First-principles data

La2GeSi (space group Pmc21) by HSEsol+SOC -> V/N 25.6 Å3/atom
Fr$_{2}$AsOCl$_{5}$ (space group I4mm) by r2SCAN meta-GGA -> V/N 31.0 Å3/atom
NaBO2 (space group Cmc21), -3% uniaxial strain along [010] by DFT-LDA (remark: doubtful: it relaxed to a cell whose proportions differ from the given one's by over 8%) -> V/N 12.3 Å3/atom [experiment: unstrained NaBO2 (R-3c): volume = 11.08 Å³/atom (diffraction)]
Ti$_{2}$ZnAl (space group P4/mmm) by SevenNet-0 (machine-learned potential) -> V/N 15.6 Å3/atom
Ge$_{7}$S$_{5}$SeTe (space group R3m) by HSE06 hybrid DFT -> V/N 22.2 Å3/atom
Y$_{2}$GeSe (space group R-3m) by GGA-PBEsol -> V/N 24.0 Å3/atom
Ni2AuGa (space group Cmmm) by GGA-PBEsol -> V/N 12.9 Å3/atom
CaIn$_{2}$SnO$_{6}$ (space group R3) by GGA-PBEsol -> V/N 13.0 Å3/atom
InSn$_{3}$C$_{3}$N (space group Pm) by SevenNet-0 (machine-learned potential) -> V/N 16.3 Å3/atom
PbCdSnS$_{3}$ (space group P3m1), +0.75% biaxial strain in the (0001) plane by DFT-LDA -> V/N 22.4 Å3/atom
Hf$_{3}$ZrN (space group Pm-3m) by HSE06 hybrid DFT -> V/N 18.4 Å3/atom
Ti3Sn (space group Pm-3m), -1.6% biaxial strain in the (001) plane by GGA-PBEsol -> V/N 17.3 Å3/atom
tetraarsenic triselenide (As$_{4}$Se$_{3}$) (space group R-3m), at 6 GPa by vdW-DF-cx -> V/N 20.3 Å3/atom
Ag2Rh5 (space group I4/mmm) by r2SCAN meta-GGA -> V/N 14.7 Å3/atom
Au2SnSb (space group R-3m), +0.75% biaxial strain in the (11-20) plane by HSE06 hybrid DFT -> V/N 23.2 Å3/atom
Co3CuAl2 (space group P4mm), -3% biaxial strain in the (001) plane by r2SCAN meta-GGA -> V/N 11.4 Å3/atom
InGa$_{3}$Te$_{3}$S (space group P3m1), at 1 GPa by MACE-MPA-0+D3(BJ) (machine-learned potential) -> V/N 28.1 Å3/atom
Cu2ZnCdV2O8 (space group C2/m), +3% biaxial strain in the (001) plane by r2SCAN meta-GGA -> V/N 12.1 Å3/atom
CdInPS (space group R3m) by GGA-PBEsol -> V/N 25.0 Å3/atom
SrLa$_{2}$S$_{2}$F$_{4}$ (space group I4/mmm) by HISS -> V/N 18.0 Å3/atom
SrLaPd$_{2}$Sb$_{2}$ (space group P-3m1) by GGA-PBEsol -> V/N 25.6 Å3/atom
YPd$_{2}$As$_{2}$ (space group P-3m1) by optB88-vdW -> V/N 20.2 Å3/atom
Y2GaSi2 (space group C2/m) by GGA-PBEsol -> V/N 19.8 Å3/atom
wurtzite-derived Mg2SbN3 (space group Cmc21) by r2SCAN meta-GGA -> V/N 13.5 Å3/atom